compound	space group	theory	calculated Eg [eV]	experiment
orthorhombic bismuth titanate	Aea2	HSE06	3.94	band gap = 3.33 eV (orthorhombic layered perovskite (Aurivillius), powder, UV-vis diffuse reflectance spectroscopy)
BiCsSb	C2/m	r2SCAN+rVV10	0.37	-
Be3V2O8 (beryllium orthovanadate)	P-4	HSE06	4.82	-
Ta3Al2CoSr6O18	Immm	HSE06	4.21	-
GaAlS3	Cc	GW (G₀W₀@r2SCAN)	3.99	-
CsSH (cesium hydrosulfide)	I4/m	GW (G₀W₀@r2SCAN)	6.03	-
Nb19Ge5	Pmmm	r²SCAN	0.00	-
Sn2CdCu5Te4Se4	P-42m	PBEsol	0.00	-